r2SCAN+rVV10 gives ReCd$_{8}$Hg$_{7}$Te$_{8}$S$_{8}$ (P1, #1) a volume of 29.0 Å³ per atom. r2SCAN+D4 gives TaS$_{3}$ (tantalum trisulphide) (C2/m, #12) a volume of 19.9 Å³ per atom. Measurements on it find a volume of 19.46 Å³/atom (293 K, diffraction). r2SCAN meta-GGA gives Sc30Ge40N (Amm2) (no spin) a volume of 18.8 Å³ per atom. r2SCAN meta-GGA predicts that ordered Mg$_{0.25}$Hg$_{0.75}$S (P-43m, #215) has a volume of 25.1 Å³ per atom.